Calculated properties

CaZrO2F2 in R3m | SevenNet-0 (machine-learned potential) | lowest optical phonon at the zone centre (negative if imaginary): 136.3 cm⁻¹
LaRu2Zn intermetallic in P6_3/mmc | MACE-MPA-0 (machine-learned potential) | volume: 18.5 Å³/atom
Mg3SeTe2 in Imm2, -1.5% uniaxial strain along [100] | PET-MAD-S 1.6 (machine-learned potential) | energy relative to the unstrained cell: 0.987 meV/atom | uniaxial stress, positive in tension: -0.667 GPa
SnSi5C6 in P3m1 | r²SCAN | energy of formation: -0.07 eV/atom
B4N3As in Imm2 | LDA | calculated band gap: 0.00 eV
indium gallium aluminum nitride (In2GaAlN4) in Pm, -1% uniaxial strain along [001] | PBEsol | volume: 13.1 Å³/atom
fluorite-type LaH2 | PBEsol (remark: without LO-TO splitting) | top optical phonon: 962 cm-1
Hg3S2Se in P3m1, at 3 GPa | HSE06 | calculated band gap: 0.00 eV
phenacite-type Ge3N4 | MACE-MPA-0+D3(BJ) (machine-learned potential) | volume: 12.5 Å³/atom
HgZn3Se2Te2 in P3m1 | PET-OMAD-S (machine-learned potential) | elastic constant C44: 12.04 GPa | Poisson's ratio (Hill average): 0.360 | longitudinal speed of sound in a polycrystal: 3.358 km/s | transverse speed of sound in a polycrystal: 1.569 km/s | elastic Debye temperature: 176.0 K
lead hafnium titanium oxide (Pb2HfTiO6) in P4/mmm | MACE-MPA-0+D3(BJ) (machine-learned potential) | lowest optical phonon at the zone centre (negative if imaginary): -182.9 cm⁻¹
CdMg4O5 in I-4m2, -2.4% biaxial strain in the (001) plane, other dimensions held | PBEsol | mean distance to the nearest neighbour: 1.968 Å | shortest distance from Cd to its first shell of neighbours: 2.159 Å | longest distance from Cd to its first shell of neighbours: 2.159 Å
barium tin vanadium oxide (Ba2SnVO6) in P4/mmm | PBE | energy of formation: -2.41 eV/atom
Rb2Pd3Se4 in Fddd | r²SCAN | lattice constant a: 6.402 Å | lattice constant b: 11.17 Å | lattice constant c: 27.59 Å | density: 5.425 g/cm³ | mean distance to the nearest neighbour: 2.736 Å | shortest distance from Pd to its first shell of neighbours: 2.467 Å; vs experimental value: a = 6.353, b = 11.076, c = 27.092 Å (powder X-ray diffraction, on the paper's own axes)
rutile NiF2 in P4_2/mnm, -0.8% biaxial strain in the (001) plane | PBE+U | largest spin moment on one atom: 1.767 μB; vs experimental value: unstrained NiF2 (rutile, P42/mnm): ordered moment 2 μB (for Ni)
magnesium tin nitride (MgSnN2) in P3m1 | HSE06 | calculated band gap: 0.76 eV; vs experimental value: MgSnN2 (alloy, Fm-3m): band gap 2.3 eV
zirconium tungsten oxide (ZrWO5) in I4mm | PBEsol | volume: 19.5 Å³/atom
TaNb3AsP3 in Pmm2, +1.5% uniaxial strain along [100] | PBE (remark: doubtful) | density of states within about 0.2 eV of the Fermi level: 0.116 states/eV per atom
Pb3Ge5 in P3m1 | PBE | density of states within about 0.2 eV of the Fermi level: 0.175 states/eV per atom
chromium iron arsenide (CrFeAs2) in P-3m1 | PBEsol | energy of formation: -0.19 eV/atom
Mg3Cu2P2S in P4/mmm | PET-OMAD-S (machine-learned potential) (remark: without LO-TO splitting) | top optical phonon: 359 cm-1
gallium aluminum arsenide (GaAl2As3) in Imm2, -3.6% uniaxial strain along [100], other dimensions held | mBJ (remark: doubtful) | mean electron mass: 0.35 m_e
niobium ruthenium boride (NbRuB) in P-62m, +3% uniaxial strain along [11-20] | PW91 | density of states within about 0.2 eV of the Fermi level: 0.673 states/eV per atom
CuIn in P3m1 | PBEsol | lattice constant a: 3.109 Å | lattice constant c: 8.575 Å | density: 8.254 g/cm³ | mean distance to the nearest neighbour: 2.590 Å | shortest distance from Cu to another atom: 2.449 Å
MnAu in Pm-3m | LDA | net moment: 0.00 μB/atom
tin tungsten oxide (SnWO5) in Pmm2 | r²SCAN (remark: doubtful: it includes the strain energy of another functional's geometry) | energy of formation: -1.90 eV/atom
scandium lead niobium oxide (ScPb2NbO6) in Pmm2, -2% biaxial strain in the (010) plane | PBEsol | hole mass (harmonic mean over directions): 0.482 m_e | energy relative to the unstrained cell: 8.780 meV/atom | mean in-plane stress, positive in tension: -5.109 GPa
α-SnO in P4/nmm | rev-vdW-DF2 | energy of formation: -1.45 eV/atom; vs experimental value: formation enthalpy -280.7 kJ/mol (298 K)
Cs2Ge2Br3I3 in Cm | GW (G₀W₀@PBE) | calculated smallest direct gap: 0.963 eV
PbBeSSe in Pmm2 | PBEsol | volume: 23.5 Å³/atom
ordered In0.5Al0.5N in Pmmn | PBE (remark: doubtful: it includes the strain energy of another functional's geometry) | energy of formation: -0.31 eV/atom
Cu2CdGeO4 in P-3m1 | MACE-MPA-0 (machine-learned potential) (remark: doubtful: it includes the strain energy of another functional's geometry) | energy of formation: -0.77 eV/atom